First-principles data

[DFT-PBEsol] tungsten(VI) oxide in Pm-3m: mean atomic volume = 14 A^3/atom [experiment: WO3 (P21/c): volume 13.24 Å³/atom (diffraction)]
[OFR2] Sc2TiAlO in P4/mmm: mean atomic volume = 16 A^3/atom
[DFT-PBEsol] SrMg2Sn2 in I4/mmm, +1.2% uniaxial strain along [110]: mean atomic volume = 28 A^3/atom
[PET-OMAD-S (machine-learned potential)] chalcopyrite magnesium silicon arsenide: mean atomic volume = 23 A^3/atom
[DFT-r2SCAN] rock-salt GaN in Fm-3m, +2% uniaxial strain along [001]: mean atomic volume = 9 A^3/atom [experiment: unstrained GaN (P63mc): volume 11.52 Å³/atom (diffraction)]
[DFT-PBEsol] Al3NP2 in Imm2, at 10 GPa: mean atomic volume = 15 A^3/atom
[PET-OMAD-S (machine-learned potential)] TaRuAs in F-43m: mean atomic volume = 17 A^3/atom
[DFT-r2SCAN] EuMn2Sb2 in P3m1: mean atomic volume = 27 A^3/atom [experiment: EuMn2Sb2 (P-3m1): volume 27.71 Å³/atom (diffraction)]
[HSE06+D3(BJ)] Sn2SSeTe2 in P3m1, +2% biaxial strain in the (0001) plane: mean atomic volume = 26 A^3/atom
[optB88-vdW] SrAlGaS4 in I222: mean atomic volume = 24 A^3/atom
[DFT-r2SCAN] Zr3TaC2N2 in R-3m, -3% biaxial strain in the (0001) plane: mean atomic volume = 12 A^3/atom
[LC-ωPBE+SOC] La2YScO8 in Cm: mean atomic volume = 13 A^3/atom
[r²SCAN+D3(BJ)] HfZr2S2Se2Te2 in Cm: mean atomic volume = 27 A^3/atom
[DFT-PBEsol] KCuSe in Cmcm: mean atomic volume = 27 A^3/atom [experiment: KCuSe (P63/mmc): volume 24.06 Å³/atom (diffraction)]
[PET-OMAD-S (machine-learned potential)] HgZn3Te4 in Amm2: mean atomic volume = 30 A^3/atom
[DFT-HSE06] Na2Al2Se3S in P1: mean atomic volume = 25 A^3/atom
[DFT-r2SCAN] In3Al2SbS6 in C2/m: mean atomic volume = 22 A^3/atom
[PET-MAD-S 1.6 (machine-learned potential)] CaRh3SiGe in P-6m2: mean atomic volume = 17 A^3/atom
[DFT-r2SCAN] Ba4SbTe2Cl in I4/mmm: mean atomic volume = 43 A^3/atom
[DFT-HSE06] TiNbCu2Si4 in P4mm: mean atomic volume = 14 A^3/atom
[DFT-r2SCAN] MgCdPt2In2 in P-4m2, -2% biaxial strain in the (001) plane: mean atomic volume = 21 A^3/atom
[PET-MAD-S 1.6 (machine-learned potential)] FrScTe2 in P63/mmc: mean atomic volume = 37 A^3/atom
[DFT-PBEsol] nickel carbodiimide in P-6m2: mean atomic volume = 9 A^3/atom [experiment: NiCN2 (P63/mmc): volume 9.98 Å³/atom (293 K, diffraction)]
[DFT-PBEsol] SnSi3 in P-4m2, at 0.5 GPa: mean atomic volume = 23 A^3/atom
[PET-OMat-S+D3(BJ) (machine-learned potential)] CaZn7S5Se3 in P3m1: mean atomic volume = 22 A^3/atom
[MACE-MPA-0 (machine-learned potential)] Sr2LaTaO6 in R-3: mean atomic volume = 16 A^3/atom
[SOGGA11] BaIrGe3 in Fmm2: mean atomic volume = 22 A^3/atom
[GAM] In4BiSb2Se in I-42m: mean atomic volume = 40 A^3/atom
[SG4] MgSnN2 in I41/amd: mean atomic volume = 11 A^3/atom
[DFT-r2SCAN] RhSn in P63/mmc: mean atomic volume = 19 A^3/atom [experiment: RhSn (P213): volume 16.90 Å³/atom (diffraction)]
[vdW-DF2] Zr3NiO in Cmcm, +1% biaxial strain in the (001) plane: mean atomic volume = 17 A^3/atom
[DFT-PBEsol] CaRhF6 in R-3: mean atomic volume = 15 A^3/atom